Computed values

crystal; space group; measured; method; remark; atomic volume [Å^3/atom]
monoclinic Br3In; No. 12; volume = 30.33 Å³/atom (diffraction); PET-OMat-S+D3(BJ) (machine-learned potential); -; 31.5
Fe3RuZn12; Amm2; -; r2SCAN; "not the ground state; doubtful"; 13.2
tetragonal AlFe5Ti4; No. 123; -; r2SCAN; -; 12.4
La2YAlO6; P21/c; -; PBEsol; -; 12.9
tetragonal LaRu2Sb2; No. 139; -; MACE-MPA-0 (machine-learned potential); -; 21.9
RaO; P63/mmc; -; HSE06; -; 22.5
orthorhombic CuGaTe2; No. 43; -; SevenNet-0 (machine-learned potential); -; 28.1
trigonal As2BGa; No. 156; -; PET-OMat-S+D3(BJ) (machine-learned potential); -; 18.1